First-principles data

Q: What does r2SCAN+rVV10 give for trigonal In₆AsP₅ in P31m, trigonal?
A: The volume per atom is 25.9 Å³/atom.

Task: estimate the HSE result for BiInO3 in Pna21.
Answer: volume per atom 14.2 Å³/atom
When it is measured, the volume is 13.99 Å³/atom (diffraction).

Q: What does r²SCAN give for orthorhombic TaNiB₂ in Pnma, orthorhombic?
A: The volume per atom is 9.5 Å³/atom.
In the lab, it shows a volume of 9.58 Å³/atom (diffraction).

Task: estimate the r2SCANh result for hexagonal CoAuO₂ in P6₃/mmc, hexagonal.
Answer: volume per atom 10.9 Å³/atom

Task: estimate the r²SCAN result for monoclinic KVWO₆ in Cc, monoclinic.
Answer: volume per atom 14.7 Å³/atom

Task: estimate the rev-vdW-DF2 result for orthorhombic TaTe₅ in Cmcm, orthorhombic.
Answer: volume per atom 30.8 Å³/atom

Q: What does HSE give for beta-copper(I) thiocyanate in R3m, rhombohedral?
A: The volume per atom is 17.9 Å³/atom.
In the lab, CuSCN (Pbca) shows a volume of 16.53 Å³/atom (diffraction).

Task: estimate the r2SCAN0 result for cubic CaLu₂O₄ in Fd3̄m, cubic.
Answer: volume per atom 14.9 Å³/atom
In the lab, CaLu2O4 (Pnma) shows a volume of 13.29 Å³/atom (diffraction).

Task: estimate the r²SCAN result for monoclinic NaTlZn₃O₄ in P2₁/c, monoclinic.
Answer: volume per atom 14.7 Å³/atom

Task: estimate the r2SCAN+U result for tetragonal Cr₂SnO₆ in P4₂/mnm, tetragonal.
Answer: volume per atom 10.3 Å³/atom

Task: estimate the r²SCAN result for tetragonal YCoGe in P4/nmm, tetragonal.
Answer: volume per atom 18.6 Å³/atom

Q: What does r²SCAN give for ScHfB4 in Pmma?
A: The volume per atom is 9.9 Å³/atom.

Q: What does r²SCAN give for tetragonal LiCaN₄ in P4/mmm, tetragonal?
A: The volume per atom is 11.6 Å³/atom.

Q: What does r²SCAN give for CaFe2O4-type calcium gallate (no spin)?
A: The volume per atom is 10.3 Å³/atom.
In experiments on CaGa2O4 (P21/c), the volume is 13.29 Å³/atom (diffraction).

Task: estimate the r2SCAN+rVV10 result for orthorhombic CsYZnSe₃ in Cmcm, orthorhombic.
Answer: volume per atom 29.7 Å³/atom
Experiment gives it a volume of 29.82 Å³/atom (153 K, diffraction).

Q: What does r²SCAN give for rhombohedral Pd₂H₃ in R3̄c, rhombohedral?
A: The volume per atom is 8.0 Å³/atom.